Computed values

ZnGaON [Pmc21] by r2SCAN → energy of formation -1.1 eV/atom
Ir3O5 [Pmn21] by r2SCAN → energy of formation -0.8 eV/atom
Nb4MnFeGe [P2/m] by r2SCAN → energy of formation -0.2 eV/atom
HfFeZn2 [Fm-3m] by r2SCAN → energy of formation -0.1 eV/atom
GeAs2S5 [P21/c] by r2SCAN+rVV10 → energy of formation -0.2 eV/atom
CaPtTl2 [Cmcm] by r2SCAN → energy of formation -0.5 eV/atom
PtIn2GeS5 [Cmcm] by r2SCAN+rVV10 → energy of formation -0.6 eV/atom
AlTi3N5 [Cmcm] by r2SCAN → energy of formation -1.6 eV/atom
NaSr3Ti2V2N8 [P4mm] by r2SCAN → energy of formation -1.4 eV/atom
titanium disilicide [I4/mmm] by r2SCAN → energy of formation -0.3 eV/atom; vs experiment: TiSi2 (Fddd): formation enthalpy = -170 kJ/mol, or -0.59 eV per atom (give or take 0.029, by high-temperature calorimetry)
Sc2ZrCoPd8 [P4/mmm] by r2SCAN → energy of formation -0.8 eV/atom
LSAO [I4mm], no spin by r2SCAN → energy of formation -3.4 eV/atom
HfZr2C [Cm] by r2SCAN → energy of formation -0.6 eV/atom
CoFe3V2O10 [C2] by r2SCAN+U → energy of formation -1.9 eV/atom
Zr2Ir3Pt3 [P63/mmc] by r2SCAN → energy of formation -0.9 eV/atom
CrC3O6 [P-1] by r2SCAN+U+rVV10 → energy of formation -1.5 eV/atom